r2SCAN gives the Hf2PdPt5 (0001) surface [P-62m] a surface energy of 1.78 J/m².
r2SCAN gives bismuth chloride [Cmcm] a net moment of 0.00 μB per atom.
r2SCAN gives CuSnF6 [P-1] a volume of 13.1 Å³ per atom. In the lab, CuSnF6 (P-1) shows a volume of 13.44 Å³/atom (diffraction).
r²SCAN+rVV10 predicts that the barium zincate (01-12) surface [P3121] has a surface energy of 1.00 J/m².
a learned potential, on a structure that the potential relaxed and DFT didn't predicts that NbSiSb [I4/mmm] has a volume by a learned potential, on a structure that it relaxed and DFT didn't of 18.07 Å³ per atom, a formation energy by a learned potential, on a structure that it relaxed and DFT didn't of -0.306 eV per atom and an energy above rivals by a learned potential, on a structure that it relaxed and DFT didn't of 192 meV per atom.
r²SCAN+rVV10 predicts that Pd2Pb2As [Cmc21] has a net moment of 0.00 μB per atom.
r2SCAN gives aluminum oxyfluoride [Pmn21] a bulk modulus of 151 GPa.
GW (G0W0@r²SCAN) gives zirconium pyrophosphate [Pnnm] a computed band gap of 7.64 eV.
r²SCAN+rVV10 gives ilmenite-type magnesium titanate a net moment of 0.00 μB per atom.
PBE gives CeZrRe3Ru [P-3m1] a density of 13.63 g/cm³, an energy above competing phases of 51 meV/atom, a cohesive energy of 7.07 eV/atom and a states at Fermi level of 1.06 per eV per atom.
r2SCAN predicts that Ru2BeSi [Fm-3m] has a net moment of 0.00 μB per atom.
r2SCAN gives CeMn2Ge2 [I4/mmm] a net moment of 0.00 μB per atom. In the lab, it shows a saturation moment per atom of 0.62 μB (ThCr2Si2 type, powder, 4.2 K, at 20 kOe, Faraday method).